Simulation summary

VSe2, sheet, -1% biaxial strain in its plane; rSCAN; electron affinity 5.3 eV
FeLa2O4 [Fmmm]; PBEsol (remark: not the ground state); density of states within about 0.4 eV of the Fermi level 0.516 states/eV per atom; largest spin moment on one atom 3.228 μB
WLi8O6 [R-3], (0001) biaxial strain, ε = +1.5%; MACE-MPA-0 (machine-learned potential); energy relative to the unstrained cell 2.584 meV/atom; mean in-plane stress, positive in tension 2.982 GPa
Al2GaN3 [Immm], biaxially strained by +2% in the (001) plane, cell otherwise fixed; PBE; energy relative to the unstrained cell 13.04 meV/atom; mean in-plane stress, positive in tension 11.43 GPa
Cs2AgAsI6 [Fm-3m], at 2 GPa; PBE; calculated smallest direct gap 1.080 eV
Mo6InS8 [R-3], -2.25% biaxial strain in the (0001) plane; GFN1-xTB (tight binding); density of states within about 0.4 eV of the Fermi level 0.671 states/eV per atom; energy relative to the unstrained cell 9.069 meV/atom; mean in-plane stress, positive in tension -4.068 GPa
ScAlO3 [R-3c], at 15 GPa; PBEsol; volume 9 Å³ per atom; vs measured: ScAlO3 (Pnma) at ambient pressure: volume = 9.30 Å³/atom (293 K, diffraction)
Pb2SnHf3O9 [P4/mmm]; PBE (remark: doubtful: it includes the strain energy of another functional's geometry); formation energy -2.6 eV per atom
VNa2O3 [Cmc2_1]; PBEsol; formation energy -2.1 eV per atom
SnGeC14 [P-4m2], (001) biaxial strain, ε = +1%; RPBE+D3; calculated band gap 1.7 eV
SiGe [Cm]; HSE06@PBE; calculated band gap 1.0 eV; vs measured: Si0.5Ge0.5 (alloy, amorphous): optical gap = 1.45 eV (film, hydrogenated a-Si,Ge:H, about 50 at.% Ge, glow discharge, Tauc plot)
In2Ga3AlP6 [P3m1]; PBEsol; formation energy -0.3 eV per atom
Fe3Mn [Pm-3m], (001) biaxial strain, ε = +0.5%; PBE (remark: doubtful; without LO-TO splitting); highest zone-center phonon 205 cm⁻¹
Cu3N [P6322]; PBEsol; volume 11 Å³ per atom; vs measured: Cu3N (Pm-3m): volume = 13.87 Å³/atom (diffraction)
TiSnO3 [Amm2], keeping the GeTiO3 lattice; r²SCAN; mean distance to the nearest neighbour 1.918 Å
FeMnCs2S4 [Imm2], (001) biaxial strain, ε = -1%; PBE (remark: not the ground state); magnetic moment 0.5 μB per atom
InScO3 [R-3c]; PBEsol; formation energy -2.5 eV per atom
GeSi2 [P-3m1], (0001) biaxial strain, ε = +3.6%; r²SCAN; lowest optical phonon at the zone centre (negative if imaginary) 77.89 cm⁻¹
In2Sb2SeTe5 [Cm], keeping the Bi2Sb2SeTe5 lattice; PBE+D3(BJ); mean distance to the nearest neighbour 2.829 Å; mean distance from the In site to its 5 nearest neighbours 2.935 Å
NaLiClBr [R3m], at 0.5 GPa; PBE; lattice constant a 3.924 Å; lattice constant c 19.44 Å; density 2.792 g/cm³; mean distance to the nearest neighbour 2.725 Å; shortest distance from Na to its first shell of neighbours 2.801 Å; longest distance from Na to its first shell of neighbours 2.936 Å
NaFeN [P63mc], -0.5% biaxial strain in the (10-10) plane; PBE; volume 13 Å³ per atom
Al2In4B2Sb3As5 [C2]; r²SCAN; calculated smallest direct gap 0.163 eV
GaAlNP [P3m1]; PBE; lattice constant a 3.519 Å; lattice constant c 11.70 Å; density 3.749 g/cm³; mean distance to the nearest neighbour 2.063 Å; shortest distance from N to its first shell of neighbours 1.908 Å; longest distance from N to its first shell of neighbours 2.108 Å
Al5Cu2NiCo2 [P4mm], (001) biaxial strain, ε = +0.75%; SevenNet-l3i5 (machine-learned potential); volume 13 Å³ per atom